First-principles data

HfS3 (hafnium trisulfide) in P21/m by PBE+D3(BJ) (remark: doubtful) -> static dielectric constant 11
ScAlN2 in C2/m by DFT-PBE -> static dielectric constant 51
3R-tungsten diselenide in R3m by PBE+D3(BJ) -> static dielectric constant 13; vs measured: WSe2 (P63/mmc): static permittivity = 9 (along c)
Sc3In2GaN6 (scandium indium gallium nitride) in P3m1 by DFT-PBEsol (remark: doubtful) -> static dielectric constant 14
ordered SrSe0.25S0.75 in Pm-3m by DFT-PBEsol -> static dielectric constant 12
Zn3STe2 in F222 by DFT-PBE (remark: doubtful) -> static dielectric constant 12
ordered Hf0.25Ti0.25Zr0.5O2 in C222 by DFT-PBEsol -> static dielectric constant 22
MgCdZnO3 (magnesium cadmium zinc oxide) in Cm by DFT-PBEsol (remark: doubtful) -> static dielectric constant 9
BaCaPt3O8 (barium calcium platinum oxide) in R3m by DFT (LDA) (remark: doubtful) -> static dielectric constant 10
NaLiGe2Si2N6 in Cm by DFT-PBE -> static dielectric constant 10
Sr2ZnWO6 (strontium zinc tungstate) in Fm-3m by DFT-PBEsol -> static dielectric constant 52; vs measured: Sr(Zn0.5W0.5)O3 (alloy, P21/c): static permittivity = 27.5 (ceramic, at microwave frequency)
ordered ZnTe0.5S0.5 in P-4m2 by PBE+U+D3(BJ) (remark: doubtful) -> static dielectric constant 10
ordered Hf0.25Zr0.25Ti0.5O2 in Pm by DFT-PBEsol -> static dielectric constant 16
ordered AlP0.8As0.2 in I-4 by DFT-PBE -> static dielectric constant 11
KInSe2 (potassium indium selenide) in I-42d by DFT-PBE -> static dielectric constant 11
ordered TiSi0.5Ge0.5N2O in P1 by DFT-PBEsol -> static dielectric constant 9
ordered MgGe0.5Si0.5N2 in Pc by DFT-PBEsol -> static dielectric constant 9
scheelite-type yttrium orthovanadate in I41/a by DFT-PBEsol -> static dielectric constant 16; vs measured: YVO4 (I41/amd): static permittivity = 11.03 (polycrystal, microwave TE01δ resonator)
RbO3I in R3m by DFT-r2SCAN -> static dielectric constant 7
InGa2Al3As2P4 in Cm by DFT-PBEsol (remark: doubtful) -> static dielectric constant 12
ThSiO4 (thorium orthosilicate) in I41/amd by DFT-PBEsol -> static dielectric constant 13
ordered LiTa0.5Nb0.5O3 in R3 by DFT-PBE -> static dielectric constant 41
Al3As2Sb in Imm2 by DFT-PBE (remark: doubtful) -> static dielectric constant 12
ordered SrSe0.75S0.25 in Pm-3m by DFT-PBEsol -> static dielectric constant 12
ordered Mg0.5Cd0.25Zn0.25O in P3m1 by DFT (LDA) (remark: doubtful) -> static dielectric constant 8
AlSb in F-43m by DFT-PBE (remark: doubtful) -> static dielectric constant 13; vs measured: static permittivity = 11 (zincblende)
BeBrCl in Ima2 by PBE+D3(BJ) -> static dielectric constant 4
ordered NaCl0.6Br0.4 in C2/m by DFT-PBEsol -> static dielectric constant 6
ordered Hf0.5Ti0.5Si0.5Ge0.5O4 in I-4m2 by DFT-PBE -> static dielectric constant 26
InVO3 in R-3 by DFT-PBEsol -> static dielectric constant 6
InAlO3 in R3c by DFT-PBEsol -> static dielectric constant 13
KO3Br in R3m by DFT-r2SCAN -> static dielectric constant 6; vs measured: static permittivity = 7.3 (298 K, at 2 MHz)